Formula; Space group; Case; Method; Calculated minimum direct energy gap [eV]; lab value
BeHgMg2Te4; R3m; -; evGW0@PBEsol; 1.722; -
K4SeSO6; P3m1; -2% biaxial strain in the (0001) plane; HISS; 6.539; -
ScInF6; Fm-3m; -; QSGW; 12.24; -
Cs2AgInCl6 double perovskite; Fm-3m; -; HSE; 2.424; -
Rb2SeBr4; I4/mmm; -; DD-RSH-CAM; 4.434; -
PNO; I212121; -; HSE; 7.273; -
MgZn2HgTe4; Pm; -; HISS; 1.748; -
Mg7S2Se3Te2; R3m; +1% biaxial strain in the (0001) plane; HSE; 2.284; -
MgSc2Se4 (magnesium scandium selenide); R-3m; -; M06-SX; 3.052; MgSc2Se4 (Fd-3m): optical gap 2.3 eV (a weak edge, below a stronger one near 2.8 eV, at 295 K, from a Tauc plot of absorption, on a powder)
hexagonal dilithium peroxide; -; +1.5% shear strain between [0001] and [11-20]; HSE; 4.334; unstrained LiO (P63/mmc): optical gap 3.0 eV (powder, 295 K, UV/Vis diffuse reflectance)
α-calcium difluoride; -; +1% uniaxial strain along [110]; DFT-LDA; 7.204; unstrained CaF2 (Fm-3m): smallest direct gap 12.1 eV (far-UV reflectance)
Cd2HfSnO6; R3; -1.5% biaxial strain in the (0001) plane; HSE; 3.713; -